* titanium dioxide (TiO2) in C2/m: PBEsol average volume per atom 12.9 Å³ per atom [measured: TiO2 (P42/mnm): volume = 10.39 Å³/atom (diffraction)]
* BONH2 in P21/m, (010) surface: r²SCAN+rVV10 γ_surf 0.07 J/m^2
* BeGa2O4 in Pnma: HSE06 calculated electronic band gap 5.40 eV
* ScCu3Ga2 in P-3m1: r²SCAN average volume per atom 14.6 Å³ per atom
* YMo2SbO9 in C2/c: r²SCAN average volume per atom 15.6 Å³ per atom
* Sr2LaO3 in Immm: r²SCAN bulk elastic modulus 106 GPa
* Ni5Cu2Be5Zn2 in P4/mmm: linear response in r²SCAN electron-phonon coupling constant λ (r2SCAN) 0.17
* NF3 in Fd-3, (210) surface: r²SCAN+rVV10 (remark: perhaps lowered by a distortion) γ_surf 0.02 J/m^2
* B2P2O7F2 in P1: r²SCAN (remark: without LO-TO splitting) highest phonon wavenumber at q = 0 (without LO–TO splitting) 1234 1/cm
* murdochite (PbCu6O8): r²SCAN+U Debye average elastic wave velocity (vm) 3.00 km/s, maximum sound velocity over all directions 5.75 km/s, minimum sound velocity over all directions 2.64 km/s, polycrystalline acoustic impedance 34.3 MRayl, Cahill–Watson–Pohl κL,min at room temperature 0.96 W m-1 K-1
* NaIn2S3 in Immm: r²SCAN+rVV10, from the Fermi surface mean plasma frequency 3.69 eV
* TiNb2(201) in P2_1/m: r²SCAN+rVV10 E_vac − EF 4.63 eV
* Lu3BS6 in Cmc2_1: r²SCAN+D3 ρ_calc 6.04 g/cc, E_hull (compound itself excluded from the hull) 50 meV atom⁻¹
* NaCu3TiSe4 in P-43m: HSE06 average volume per atom 22.9 Å³ per atom
* CuInSeS in Pmm2, temperature: 300: Boltzmann equation in PET-MAD, on a structure that the potential relaxed and DFT didn't fractional contribution of the wave-like channel to κph at room temperature from the BTE using a machine-learning potential (MLP) 1.00 %, fractional four-phonon scattering rate Γ4/Γ_tot of heat-carrying phonons at room temperature from the Boltzmann transport equation (BTE) using an ML interatomic potential 27.0 %, phonon mean free path at 50% cumulative lattice thermal conductivity at room temperature (BTE, machine-learning potential) 185.1 nm, κph(300 K) along a from Boltzmann transport with a machine-learned force field 8.06 W m-1 K-1, bb component of the lattice thermal conductivity tensor at room temperature (BTE with MLIP force constants) 6.95 W m-1 K-1, lattice thermal conductivity along [001] at room temperature obtained by solving the BTE with MLIP force constants 5.52 W m-1 K-1
* YZr4N4 in I4/m: r²SCAN+rVV10 hyperbolic bandwidth 0.00 eV, CIELAB chroma C*ab 11, CIELAB lightness 83, red–green coordinate a* -5, b* 10, smallest principal plasma frequency ħω_p 3.77 eV
* CaFe3Ti4O12 in R3: r²SCAN+U bulk elastic modulus 208 GPa
* YHfTaB6 in P6mm: r²SCAN shear elastic modulus 227 GPa, tensile modulus 518 GPa
* Tl2Pb2Cu2GeSiO8 in P21: r²SCAN+U average volume per atom 17.8 Å³ per atom
* LiY3ZnAs4 in R3m: r²SCAN+rVV10 formation energy -1.40 eV per atom
* CsDySb2Te5(001) in Pnma: r²SCAN+rVV10 (remark: 4f levels left out) IP 5.13 eV
* HfTa4C4 in I4/m: r²SCAN shear elastic modulus 159 GPa, tensile modulus 396 GPa
* Sc2O in Fd-3m: phonons alone in r²SCAN, at 300 K electronic mean free path ℓ at room temperature calculated with r²SCAN 5.5 nm
* ThGeO4 in I41/amd: HSE06 calculated electronic band gap 5.82 eV
* Ti(TeO3)2(001) in P2_1/c: r²SCAN+rVV10 γ_surf 0.75 J/m^2
* LiZnInAsP in Pmm2: r²SCAN effective hole mass mh* along the direction of smallest mass 0.10 m0, effective hole mass mh* along the direction of largest mass 3.47 m0, valence-band DOS effective mass 0.53 m0, vertical energy spacing from the valence band edge to the next band below 0.20 eV, smallest energy separation to the next band among states near the valence band maximum 0.12 eV, energy separation between the VBM and the opposite-spin valence band edge 0.00 eV
* GeSi in R-3m: a thermal average over PBEsol's bands (fitted to HSE06's, with spin-orbit coupling) hole conductivity effective mass (HSE06 bands) 0.342 m0
* BaAl4SnTe8 in C2: PBE0 calculated electronic band gap 2.86 eV
* Ba2PbBiO6 in C2/m: r²SCAN magnetic moment 0.00 μB/atom
* HfZrO in P31m: r²SCAN average volume per atom 15.6 Å³ per atom
* TlCuHfS3 in Cmcm, temperature: 900, bands: hse06, carriers: electrons, doping: 19: strained cells' levels (r²SCAN, without spin-orbit coupling) deformation potential constant E1 for electrons 1.5 eV
* MgPt in P4/mmm: PBEsol formation energy -0.82 eV per atom [measured: MgPt (P213): formation enthalpy = -157 kJ/mol (give or take 0.022, at 298 K, by solution calorimetry)]